Computed values

PBE run on zinc-blende ZnS finished: average volume per atom = 20.2 Å3/atom; vs measured: volume 20.51 Å³/atom (diffraction)
PBEsol run on Ge3Si3N8 (space group Pm) finished: average volume per atom = 11.4 Å3/atom
PBEsol run on Sc₄In₂AlGa₃N₁₀ (space group Cm) (remark: doubtful) finished: conduction-band effective mass = 0.37 m_e
LDA run on VMnN (space group I4₁md) finished: maximum site-projected spin moment = 1.431 μB